{"compound": "CoPtNi2Al4", "space_group": "I4/mmm", "system": "neutral Pt antisite on the Ni site (Pt(Ni)), 32-atom simulation cell, with respect to the elemental phases", "method": "HSE06 hybrid DFT", "remark": "doubtful: it includes the strain energy of another functional's geometry", "defect formation enthalpy ΔH_f [eV]": -0.85}
{"compound": "(010)-oriented MgAu3Zn4 surface", "space_group": "C2/m", "system": "3.6 Å thick layer", "method": "r2SCAN meta-GGA", "calculated bandgap energy [eV]": 0.00}
{"compound": "Ni6Zn2Ge", "space_group": "P-62m", "method": "DFT (PBEsol)", "formation enthalpy [eV/atom]": -0.18}
{"compound": "4H-NbSe2", "system": "W replacing Nb (W(Nb)) (site 3 of 3), 1-in-12 replacement", "method": "optPBE-vdW", "density of states N(E) averaged over approximately E_F ± 0.4 eV [states/eV per atom]": 0.730}
{"compound": "La2PtAl6Si4", "space_group": "R-3m", "method": "DFT (PBEsol)", "C33 [GPa]": 150.1, "C44 [GPa]": 45.81, "Hill-averaged Poisson ratio": 0.275, "longitudinal sound velocity v_l (polycrystalline) [km/s]": 5.683, "transverse wave speed c_T in a polycrystalline solid [km/s]": 3.165, "θ_D from elastic constants [K]": 384.7}
{"compound": "CuMnTe2", "space_group": "P-4m2", "system": "neutral Cu antisite on the Mn site (Cu(Mn)), 32-atom simulation cell, with respect to the elemental phases", "method": "DFT (PBEsol)", "defect formation enthalpy ΔH_f [eV]": -0.04}
{"compound": "Sc2InS", "system": "film, in (11-20) orientation,, thickness t ≈ 9 Å (ordered-cell indices), O substitution at the outermost S sites", "method": "DFT (PBEsol)", "work function [eV]": 2.93}
{"compound": "(100)-oriented Ag4ZnIn2 surface", "space_group": "C2/m", "system": "11.9 Å thick layer", "method": "HSE12s", "remark": "doubtful", "density of states N(E) averaged over approximately E_F ± 0.2 eV [states/eV per atom]": 0.373}
{"compound": "NbS2", "space_group": "R-3m", "method": "HSE06+D3(BJ)", "calculated bandgap energy [eV]": 0.00, "observed": "NbS2 (P63/mmc): band gap 0 eV (a metal, no gap)"}
{"compound": "Ba3HfFe2O9", "space_group": "P-3m1", "method": "DFT (PBEsol)", "remark": "doubtful: the moment doesn't fit the electron count, so bands are partly filled on this k-mesh", "largest local spin magnetic moment μ_spin [Bohr magnetons]": 2.918}
{"compound": "ZrCuAl", "space_group": "P-6m2", "method": "PET-MAD-S 1.6 (machine-learned potential)", "C44 [GPa]": 75.66, "Hill-averaged Poisson ratio": 0.267, "longitudinal sound velocity v_l (polycrystalline) [km/s]": 5.554, "transverse wave speed c_T in a polycrystalline solid [km/s]": 3.130, "θ_D from elastic constants [K]": 403.8}
{"compound": "(100)-oriented LaPtRhGe2 surface", "space_group": "P4/nmm", "system": "8.5 Å thick layer", "method": "DFT-LDA", "remark": "doubtful: it includes the strain energy of another functional's geometry", "surface formation energy [J m-2]": 1.52}
{"compound": "ScOsGe", "space_group": "P-62m", "system": "neutral Os vacancy defect (Vac(Os)), 27-atom supercell", "method": "DFT (PBEsol)", "density of states N(E) averaged over approximately E_F ± 0.4 eV [states/eV per atom]": 0.393}
{"compound": "La2HfO5", "space_group": "C2/c", "system": "neutral Hf interstitial, 48-atom cell, from the pure elements", "method": "r2SCAN+D3(BJ)", "defect formation enthalpy ΔH_f [eV]": 4.15}
{"compound": "La2YSb2", "space_group": "P4/mbm", "system": "neutral C interstitial (C(i)), 30-atom simulation cell, with respect to the elemental phases", "method": "r2SCAN+SOC", "remark": "doubtful: it includes the strain energy of another functional's geometry", "defect formation enthalpy ΔH_f [eV]": -0.71}
{"compound": "Ti2MoAlC2", "space_group": "P63mc", "system": "neutral Al antisite on the Ti site (Al(Ti)) (3-fold site), 48-atom supercell", "method": "HSE06 hybrid DFT", "density of states N(E) averaged over approximately E_F ± 0.4 eV [states/eV per atom]": 0.262}